First-principles data

B2 RuAl, at 4 GPa by r2SCAN (remark: without LO-TO splitting) → top zone-centre optical mode 335 1/cm
HfPb in Pm-3m by CHGNet 0.3.0 (machine-learned potential) (remark: without LO-TO splitting) → top zone-centre optical mode 74 1/cm
TiSiN2O in #9, +1% uniaxial strain along [001] by SevenNet-0 (machine-learned potential) (remark: without LO-TO splitting) → top zone-centre optical mode 901 1/cm
geikielite (MgTiO3) in #148 by PBE (remark: without LO-TO splitting) → top zone-centre optical mode 690 1/cm [expt.: highest zone-centre phonon 714 cm⁻¹ (powder, 293 K, Raman spectroscopy)]